First-principles data

With a collision-limit estimate on PBE0-D3(BJ), we obtain for the gas-phase reaction TaF4(hmds) → TaF4 + hmds (hmds: bis(trimethylsilyl)amido) (remark: not checked against measurements) a log10 of an upper bound on the high-pressure rate constant in s⁻¹ at 200 °C of -25.7, a log10 of an upper bound on the high-pressure rate constant in s⁻¹ at 300 °C of -17.5 and a log10 of an upper bound on the high-pressure rate constant in s⁻¹ at 400 °C of -11.7.
With HSE06 on r2SCAN geometries, we obtain for an In atom (neighbours O at 2.09, 2.10, 2.11, 2.18 and 2.30 Å; nearest metal Ga at 2.99 Å; 5.13 Å from the defect) at an O vacancy (charge +1; the missing O was bonded to 1 In, 2 Ga and 1 Zn; nearest metals Ga at 2.0 Å, In at 2.4 Å, Ga at 2.5 Å, Ga at 2.8 Å and Zn at 2.9 Å) in amorphous InGaZnO4 (a-InGaZnO4) (remark: a learned potential made the glass; it may ionize in a larger cell; this form is never the stable one in HSE06) a s-like net spin within the atom's PAW radius of 0.006 electrons, a n_p↑ − n_p↓ within the atomic PAW sphere of 0.004 electrons and a n_d↑ − n_d↓ in the atom's PAW sphere of 0.002 electrons.
Calculations on Al in place of Hf at the 180° domain wall on (010) in polar orthorhombic (Pca21) Hf0.5Zr0.5O2 (with the tetragonal pattern reversed and the polar layers in register, which is locally Pbca, cations ordered in planes that alternate along c, at +1% biaxial strain across the polar axis, charge -1, defect at (0, 0, 0) of the non-polar parent's cell, one defect per 53 Å² of wall, wall moving with oxygen crossing the cation plane) with r2SCAN+rVV10 (remark: not checked against measurements; uncorrected for its images' field, which can attract the wall) yield an energy barrier for the domain wall to step through the defect in the easier direction of 0.638 eV, a domain-wall step barrier through the defect, harder direction of 0.912 eV, a highest overall energy barrier for domain-wall motion past the defect in the easier direction of 1.089 eV and an overall activation energy for the domain wall to cross the defect, harder direction of 1.090 eV.
Calculations on La2MgNi2 (space group P4/mbm) with r²SCAN yield an a-axis lattice constant of 7.637 angstrom and a unit-cell parameter c of 3.891 angstrom. As measured, it has a = 7.645 Å (X-ray diffraction).